{"compound": "Ba2CaMoO6", "space_group": "I4/m", "system": "La substituting for Ba, 1 in 6", "method": "GGA-PBE", "remark": "doubtful: the moment doesn't fit the electron count, so bands are partly filled on this k-mesh", "net spin magnetization integrated over the cell [μ_B]": 0.622, "maximum local spin moment [μ_B]": 0.122}
{"compound": "Mo2CuNiAl8", "space_group": "P4/mmm", "system": "Cd substitutional on Al, 1-in-16 replacement", "method": "GGA-PBEsol", "a-axis lattice constant [Å]": 6.133, "unit-cell edge length c [Å]": 5.545, "mean dopant-site bond length (CN = 10) [Å]": 2.856, "relative change in mean atomic volume [%]": 1.355}
{"compound": "β-gallium oxide", "space_group": "C2/m", "system": "(100) slab, thickness t = 18.2 Å", "method": "PBE+D3", "theoretical E_gap [eV]": 2.0, "experiment": "bulk Ga2O3 (β, C2/m): optical gap = 4.7 eV (single crystal, (100) face, UV transmission)"}
{"compound": "Nb2W2S5Se3", "space_group": "Pm", "method": "MS2", "remark": "doubtful: the average over energy may be far from the value at the Fermi level itself, and can even change the other way", "N(E) within ~0.4 eV of EF [states/eV per atom]": 0.349}
{"compound": "Cd2ZnSeTe2", "space_group": "P3m1", "system": "neutral Zn vacancy, 24-atom supercell, referenced to the pure elements", "method": "GGA-PBEsol", "formation energy E_f [eV]": 2.2}
{"compound": "InAlS3", "space_group": "Cm", "method": "revPBE+D3(BJ)", "remark": "doubtful: it includes the strain energy of another functional's geometry", "ΔEf [eV per atom]": -0.9}
{"compound": "YAl3N4", "space_group": "P3m1", "system": "(11-20) slab, thickness t = 4.9 Å", "method": "GGA-PBEsol", "ionisation energy [eV]": 4.3}
{"compound": "moganite (silica)", "system": "(001) slab, thickness t = 3.4 Å", "method": "HSE06@PBE", "theoretical direct gap Eg,dir [eV]": 6.876, "experiment": "bulk SiO2 (P42/mnm): optical gap = 8.75 eV (single crystal, 290 K, optical absorption threshold)"}